Q: What does r2SCAN give for LiMgHgF6 in C2/c, monoclinic?
A: The mean atomic volume is 11.8 Å3/atom.

Q: What does r2SCAN give for LaRh2GaGe in I4mm, tetragonal?
A: The mean atomic volume is 18.8 Å3/atom.

Q: What does r2SCAN give for Sc6P2SeS3 in C2/m, monoclinic?
A: The mean atomic volume is 18.6 Å3/atom.

Q: What does r2SCAN give for La2IrIn8 in P4/mmm, tetragonal?
A: The mean atomic volume is 25.2 Å3/atom.
Experiment gives La2IrIn8 (P4/mmm) a volume of 24.79 Å³/atom (293 K, diffraction).

Q: What does r²SCAN+rVV10 give for Rb6AuH2Cl3 in C2/m, monoclinic?
A: The mean atomic volume is 33.7 Å3/atom.

Task: estimate the r2SCAN result for CaZn7Al5 in Imm2.
Answer: mean atomic volume 16.5 Å3/atom

Task: estimate the r²SCAN+rVV10 result for C2H6TeSBr4 in P-1, triclinic.
Answer: mean atomic volume 18.3 Å3/atom
Experiment gives it a volume of 18.30 Å³/atom (120 K, diffraction).

Task: estimate the r²SCAN+rVV10 result for NaPaBr4 in C2/m.
Answer: mean atomic volume 31.7 Å3/atom

Q: What does r²SCAN+rVV10 give for SiH2Br6 in C2/c?
A: The mean atomic volume is 28.0 Å3/atom.

Q: What does r²SCAN+rVV10 give for C32H30N10O4S2 in P-1, triclinic?
A: The mean atomic volume is 9.6 Å3/atom.

Q: What does r2SCAN give for LaGdO2Cl2 in P4mm, tetragonal?
A: The mean atomic volume is 18.6 Å3/atom.

Task: estimate the r2SCAN result for Ni2RhSn in C2/m, monoclinic.
Answer: mean atomic volume 13.6 Å3/atom

Q: What does r2SCAN give for Cr2MnRu in Pmmm, orthorhombic?
A: The mean atomic volume is 13.4 Å3/atom.

Task: estimate the r2SCAN result for Ca2CoC4 in Ibam, orthorhombic.
Answer: mean atomic volume 13.9 Å3/atom

Q: What does r²SCAN+U give for Li3TiV2O6 in P-1, triclinic?
A: The mean atomic volume is 9.0 Å3/atom.

Q: What does r2SCAN give for Rb2Mg(SeO3)2 in R-3m, rhombohedral?
A: The mean atomic volume is 15.9 Å3/atom.